Calculated properties

1. aluminium tantalate (AlTaO₄) (space group I4̄m2), -3% biaxial strain in the (001) plane, other dimensions held: r²SCAN theoretical minimum direct band gap 2.877 eV
2. zinc blende SiGe: HSE06@PBE theoretical minimum direct band gap 2.433 eV
3. cubic double perovskite Sr₂AlSbO₆: HSE06 theoretical minimum direct band gap 3.515 eV
4. 2H-silver gallate: r²SCANh theoretical minimum direct band gap 2.978 eV; vs expt.: AgGaO2 (β, cristobalite structure, Pna21): band gap = 2.18 eV
5. SnSSe (space group P6₃mc): PBE0@PBE theoretical minimum direct band gap 2.298 eV
6. Al₃AsSb₂ (space group I4̄m2): LDA theoretical minimum direct band gap 0.882 eV
7. Ti2SiGeO8 (space group Immm): TPSS theoretical minimum direct band gap 1.288 eV
8. lanthanum zinc titanate (La₂ZnTiO₆) (space group Fm3̄m): r²SCAN theoretical minimum direct band gap 3.105 eV; vs expt.: La2ZnTiO6 (P21/c): band gap = 3.9 eV (powder, diffuse reflectance)